{"formula": "NdTeCl(001) slab", "sg": "P4/nmm, No. 129", "case": "8.0 Å film", "xc": "PBEsol+SOC", "ionization potential [eV]": 5.5}
{"formula": "V₅Se₄(101) slab", "sg": "I4/m, No. 87", "case": "12.3 Å film", "xc": "PBEsol", "surface energy [J/m2]": 1.5}
{"formula": "wurtz-kesterite Ag₂ZnSiS₄", "case": "Cu_Zn, 1 in 4", "xc": "r2SCAN", "cell parameter a [angstrom]": 6.439, "unit cell dimension b [angstrom]": 6.540, "unit-cell parameter c [angstrom]": 10.12, "mean dopant–neighbour distance over the 4 closest atoms [angstrom]": 2.293, "per-atom volume change ΔV/V0 [%]": -0.729}
{"formula": "CoPt₃", "sg": "Pmmm, No. 47", "expt.": "Co0.25Pt0.75 (Pm-3m): saturation moment per atom 0.7 μB", "xc": "HSE06", "magnetic moment per atom [Bohr magnetons per atom]": 0.8}
{"formula": "LaCuZnGa₂", "sg": "I4̄m2, No. 119", "case": "Co_Cu, 1 in 5", "xc": "r2SCAN", "density of states N(E) averaged over approximately EF ± 0.4 eV [states/eV per atom]": 0.428, "spin polarisation in the vicinity of the Fermi level [%]": -3.74, "net magnetic moment of the simulation cell (spin only) [μ_B]": 1.635, "largest on-site spin moment [μ_B]": 1.792}
{"formula": "Sn₂GeSi₂(100) slab", "sg": "C2/m, No. 12", "case": "10.4 Å film, hydrogen-capped", "xc": "LDA", "remark": "doubtful: it includes the strain energy of another functional's geometry", "surface energy referenced to the bulk and molecular H₂ [J/m2]": 0.169}
{"formula": "In₄AlP₄Sb", "sg": "Cm, No. 8", "xc": "PBEsol", "remark": "doubtful: it relaxed to a cell whose proportions differ from the given one's by over 8%", "formation energy [eV atom⁻¹]": -0.2}
{"formula": "LaYSc₂Pt₄", "sg": "P4/mmm, No. 123", "xc": "PBEsol", "remark": "doubtful", "energy relative to the composition-weighted average of YScPt₂ and LaScPt₂ in their P4/mmm forms [meV per atom]": 16.83}
{"formula": "CaRhZn", "sg": "Pnma", "xc": "LDA", "calculated energy band gap [eV]": 0.0}
{"formula": "corundum-type In2O3", "sg": "R-3c", "case": "Au substituting for In, 25% Au", "xc": "PBEsol", "net magnetic moment of the simulation cell (spin only) [μ_B]": 1.987, "largest on-site spin moment [μ_B]": 0.825}
{"formula": "CuBiHfS₄", "sg": "Imma, No. 74", "case": "Ti_Hf, 1 in 4", "xc": "r2SCAN+D3(BJ)-ATM", "substitution energy [eV]": 1.0}
{"formula": "Y₂PtZn₅", "sg": "P2₁/m, No. 11", "case": "Au_Zn (9-fold site), 1 in 20", "xc": "PBEsol", "density of states N(E) averaged over approximately EF ± 0.4 eV [states/eV per atom]": 0.491}
{"formula": "SrPd₂Ga", "sg": "R3̄m, No. 166", "case": "v_Sr[0] (16-fold site), 48-atom cell, from the pure elements", "xc": "PBEsol", "formation enthalpy [eV]": 2.0}
{"formula": "Sr₂CoZnO₂Se₂", "sg": "Cm, No. 8", "xc": "GAM", "largest on-site spin moment [μ_B]": 2.233}
{"formula": "Zr₃Ti₅Co₂Ag₆", "sg": "I4mm, No. 107", "xc": "MACE-MPA-0 (machine-learned potential)", "modulus of rigidity (Hill average) [GPa]": 29.67, "E_Hill [GPa]": 81.61, "highest Γ-point phonon frequency of the simulation cell [1/cm]": 262.0, "energy relative to the composition-weighted average of Ti₄CoAg₃ and Zr₄CoAg₃ in their P4/mmm forms [meV per atom]": -7.562, "polycrystalline Poisson's ratio ν (Hill average)": 0.375, "polycrystalline P-wave velocity [km/s]": 4.407}
{"formula": "Sr₃IrO₆", "sg": "P2₁/c, No. 14", "xc": "HSE06", "remark": "not the ground state", "calculated largest eigenvalue gap in the neighborhood of the Fermi level [eV]": 1.681, "calculated gap between the highest occupied and lowest unoccupied levels [eV]": 1.681, "largest on-site spin moment [μ_B]": 1.486}
{"formula": "Hf₂Nb₂CN₂(100) slab", "sg": "Imm2, No. 44", "case": "6.6 Å film", "xc": "HSE03", "electron work function [eV]": 2.9}
{"formula": "Cu9Al2In", "sg": "Immm", "xc": "PBEsol", "calculated energy band gap [eV]": 0.0}
{"formula": "CdHgS₂(110) slab", "sg": "I4̄2d, No. 122", "case": "4.1 Å film", "xc": "r2SCAN+SOC", "conduction band minimum below the vacuum level [eV]": 4.0}
{"formula": "Sc₄ZnS₂", "sg": "Cmcm, No. 63", "case": "v_Zn[0], 28-atom cell", "xc": "PBEsol", "remark": "doubtful: it relaxed to a cell whose proportions differ from the given one's by over 8%", "density of states N(E) averaged over approximately EF ± 0.4 eV [states/eV per atom]": 0.729}
{"formula": "La₅Cu₄Zn(101) slab", "sg": "P4/mmm, No. 123", "case": "14.1 Å film", "xc": "vdW-DF", "electron work function [eV]": 2.6}
{"formula": "beta-TaNO", "sg": "P2₁/c, No. 14", "case": "Au_Ta, 1 in 8", "expt.": "undoped TaNO (P21/c): band gap 2.5 eV", "xc": "GW (G₀W₀@r2SCAN)", "calculated largest eigenvalue gap in the neighborhood of the Fermi level [eV]": 1.597, "calculated gap between the highest occupied and lowest unoccupied levels [eV]": 1.597}
{"formula": "HfMo₂O₈", "case": "two-dimensional (2D) nanosheet", "xc": "r2SCAN", "conduction band minimum below the vacuum level [eV]": 5.3}
{"formula": "Hf₂TiTaN", "sg": "P4/mmm, No. 123", "case": "Ti_Ta[0], 30-atom cell, from the pure elements", "xc": "vdW-DF3-opt1", "remark": "doubtful: it includes the strain energy of another functional's geometry", "formation enthalpy [eV]": -0.1}
{"formula": "Ta3Mo", "sg": "I4/mmm", "case": "(100) surface, 6.9 Å film", "xc": "PBEsol", "electron work function [eV]": 4.8}
{"formula": "CoNi₃Cu₄", "sg": "P4̄m2, No. 115", "case": "Mn_Co, 1 in 4", "xc": "BEEF-vdW", "remark": "doubtful: it includes the strain energy of another functional's geometry", "substitution energy [eV]": -0.7}
{"formula": "La₃Ga₆Si₅Ge", "sg": "R3, No. 146", "xc": "PET-OMat-S (machine-learned potential)", "formation energy [eV atom⁻¹]": -0.4}
{"formula": "MgGa₁₂", "sg": "Im3̄, No. 204", "case": "Mg_Ga[0], 26-atom cell", "xc": "HISS", "density of states N(E) averaged over approximately EF ± 0.4 eV [states/eV per atom]": 0.289}
{"formula": "SnPt₄S₁₀", "sg": "C2/m, No. 12", "case": "v_S[0] (site 4 of 5), 30-atom cell, from the pure elements", "xc": "HSE06+D3(BJ)", "remark": "doubtful: it includes the strain energy of another functional's geometry", "formation enthalpy [eV]": 2.7}
{"formula": "BaPtGaSn₂", "sg": "I4mm, No. 107", "xc": "r2SCAN", "density of states N(E) averaged over approximately EF ± 0.4 eV [states/eV per atom]": 0.356}
{"formula": "Ti₆C₅O", "sg": "C2/m, No. 12", "case": "v_Ti[0] (site 2 of 2), 36-atom cell, from the pure elements", "xc": "r2SCAN", "formation enthalpy [eV]": 6.7}
{"formula": "MnFe₃Pt₄Ni₅", "sg": "Cm, No. 8", "xc": "r2SCAN", "average distance d_avg from Fe to the 12 nearest atoms [angstrom]": 2.620, "average distance d_avg from Mn to the 12 nearest atoms [angstrom]": 2.640}